DFT results

DFT (LDA) run on Ga5AlAs6 [Pm] finished: calculated electronic band gap = 0.51 eV
DFT-PBEsol run on tin selenide (SnSe), free-standing 2D crystal, both in-plane lattice constants changed by +2% (remark: doubtful) finished: largest Sn–ligand distance in the first coordination shell = 3.202 Å
DFT-PBEsol run on BiSb3Se2Te4, free-standing 2D crystal, uniaxial ΔL/L0 = +0.8% along the in-plane direction orthogonal to a shortest lattice vector finished: calculated minimum direct band gap = 0.924 eV
HSE06@PBE run on NaH [Fm-3m], +1% biaxial strain in the (001) plane, other dimensions held finished: calculated minimum direct band gap = 5.757 eV
HSE06@PBE run on orthorhombic tridymite (SiO2) [#20], [001] axis strained uniaxially by +1% finished: calculated electronic band gap = 7.29 eV; vs expt.: unstrained SiO2 (phase not stated): band gap 9.0 eV (300 K)
AM05+U run on beta-V2Zn2O7 [#12] (remark: doubtful) finished: mh* (harmonic average over directions) = 1.407 m₀
DFT-PBE run on AlNb4CN4 [#160], at p = 7.5 GPa finished: electronic density of states near the Fermi level (within about 0.2 eV) = 0.272 states/eV per atom
PBE+D3(BJ) run on 1T-TiSe2 [#164] finished: a-axis lattice constant = 3.482 Å, c-axis lattice parameter = 5.856 Å, ρ_calc = 5.558 g/cc, average nearest-neighbor distance ⟨dNN⟩ = 2.541 Å, shortest center-to-vertex distance in the Se coordination polyhedron = 2.541 Å, largest Se–ligand distance in the first coordination shell = 2.541 Å; vs expt.: a = 3.527, c = 5.994 Å (1T, normal (high-temperature) phase), density 5.26 g/cm³ (hexagonal)
DFT-PBE run on HfGeSi4N8 [#160] finished: ρ_calc = 5.850 g/cc, average nearest-neighbor distance ⟨dNN⟩ = 1.872 Å, a-axis lattice constant = 5.725 Å, mean distance d_avg of the 6 nearest atoms from the Hf site = 2.097 Å
r2SCAN0 run on SnScGeSbSe5 [#156], +2% (0001) biaxial strain, out-of-plane dimension fixed finished: calculated electronic band gap = 1.69 eV
PET-OMAD-S (machine-learned potential) run on GeSn2N4 [Pm] finished: formation energy per atom = 0.11 eV atom⁻¹
PBE+D3 run on LaCeCu2Sn2 [P-3m1] finished: calculated electronic band gap = 0.00 eV